Task: estimate the PBEsol result for orthorhombic Cd₂O₄Pt (Cmmm) (on the lattice of Ca2PtO4).
Answer: elastic Debye temperature θD 319.5 K

Task: estimate the HSE12 result for triclinic C₄H₁₆B₅NO₁₁ (P1) (+0.75% biaxial strain in the (001) plane).
Answer: electron effective mass 0.72 m0

Q: What does r²SCAN give for NiAuCuIn (F-43m)?
A: The density of states within about 0.4 eV of the Fermi energy is 0.417 states/eV per atom.

Q: What does mBJ give for rhombohedral GaInO₄Zn (R3m)?
A: The calculated lowest direct band-gap energy E_dir is 2.935 eV.
In experiments on GaInO4Zn (R-3m), the band gap is 3.27 eV (powder, optical gap).

Task: estimate the MACE-MPA-0 (machine-learned potential) result for Nb2MoPt (P4/mmm).
Answer: bulk modulus 212 GPa

Task: estimate the rVV10 result for triclinic C₁₄H₄Br₆N₄ (P1̄).
Answer: bulk modulus 17 GPa

Task: estimate the r²SCAN result for orthorhombic GeSe₂ (Fdd2).
Answer: average volume per atom 30.4 Å³ per atom

Task: estimate the HSE06+D3 result for triclinic Br₃I (P1̄) (at 3 GPa).
Answer: calculated energy gap 1.85 eV